Simulation summary

compound  method  computed band gap Eg [eV]  measured
cubic perovskite lead metastannate  GW (G0W0 from PBE)  2.1  PbSnO3 (Fd-3m): band gap = 2.8 eV (powder, UV-vis diffuse reflectance)